Calculated properties

[r2SCAN+D3(BJ)] 3R-NbS₂, at 2 GPa: lattice constant a = 3.309 Å, lattice constant c = 17.64 Å, density = 4.676 g/cm³, mean distance to the nearest neighbour = 2.460 Å, shortest distance from Nb to its first shell of neighbours = 2.458 Å, longest distance from Nb to its first shell of neighbours = 2.465 Å [observed: NbS2 (3-layer polytype, R3m) at ambient pressure: a = 3.329, c = 17.91 Å; NbS2 (rhombohedral, R3m) at ambient pressure: density = 4.4 g/cm³ (298 K)]
[r²SCAN] Mn2Ga5 (P4/mbm), -4.5% biaxial strain in the (001) plane: lattice constant a = 8.403 Å, lattice constant c = 2.751 Å, density = 7.839 g/cm³, mean distance to the nearest neighbour = 2.535 Å, shortest distance from Mn to its first shell of neighbours = 2.542 Å, longest distance from Mn to its first shell of neighbours = 2.751 Å [observed: unstrained Mn2Ga5 (κ, Hg5Mn2 type, P4/mbm): a = 8.8, c = 2.69 Å]
[r²SCAN] Sn₂Si₄C₅Ge (Pmm2): lattice constant a = 3.351 Å, lattice constant b = 10.21 Å, lattice constant c = 4.745 Å, density = 4.934 g/cm³, mean distance to the nearest neighbour = 1.990 Å, shortest distance from Ge to its first shell of neighbours = 2.227 Å
[HSE06+D3] HfSe₃ (Cmcm), +1% biaxial strain in the (010) plane: lattice constant a = 5.419 Å, lattice constant b = 19.24 Å, lattice constant c = 3.748 Å, density = 7.060 g/cm³, mean distance to the nearest neighbour = 2.522 Å, shortest distance from Hf to its first shell of neighbours = 2.701 Å
[r²SCAN] Y₃Pd₂In₃ (P-62m), -1.6% biaxial strain in the (0001) plane: lattice constant a = 7.557 Å, lattice constant c = 3.731 Å, density = 7.414 g/cm³, mean distance to the nearest neighbour = 2.949 Å, shortest distance from Y to its first shell of neighbours = 2.940 Å, longest distance from Y to its first shell of neighbours = 2.940 Å
[HSE06] GaIn₃AlN₅ (R3m): lattice constant a = 3.365 Å, lattice constant c = 41.59 Å, density = 6.243 g/cm³, mean distance to the nearest neighbour = 2.016 Å, shortest distance from Ga to its first shell of neighbours = 1.921 Å, longest distance from Ga to its first shell of neighbours = 2.036 Å
[r²SCAN] LaTiNO₂ (I2₁2₁2₁): lattice constant a = 5.615 Å, lattice constant b = 5.631 Å, lattice constant c = 7.784 Å, density = 6.282 g/cm³, mean distance to the nearest neighbour = 2.079 Å, shortest distance from N to its first shell of neighbours = 1.933 Å
[GGA-PBEsol] HfNiSi₃ (P2/m): lattice constant a = 3.863 Å, lattice constant b = 3.744 Å, lattice constant c = 10.25 Å, density = 7.334 g/cm³, mean distance to the nearest neighbour = 2.310 Å, β of the conventional cell = 100.9 °
[GGA-PBEsol] Co₆SnTeSe (I4mm), no spin: lattice constant a = 3.678 Å, mean distance to the nearest neighbour = 2.428 Å
[GGA-PBEsol] Fe₂CoNi₅ (Pmmm), +1.2% uniaxial strain along [001]: lattice constant a = 3.448 Å, lattice constant b = 3.516 Å, lattice constant c = 7.005 Å, density = 9.075 g/cm³, mean distance to the nearest neighbour = 2.453 Å, shortest distance from Co to its first shell of neighbours = 2.446 Å
[GGA-PBEsol] Co₂NiCu₂ (C2/m): lattice constant a = 8.246 Å, lattice constant b = 2.466 Å, lattice constant c = 6.081 Å, density = 9.362 g/cm³, mean distance to the nearest neighbour = 2.414 Å, β of the conventional cell = 119.4 °
[r²SCAN] CdMg₄Se₂Te₃ (C2/m), at 1.5 GPa: lattice constant a = 13.57 Å, lattice constant b = 4.081 Å, lattice constant c = 10.02 Å, density = 5.202 g/cm³, mean distance to the nearest neighbour = 2.752 Å, mean distance from the Mg site to its 6 nearest neighbours = 2.876 Å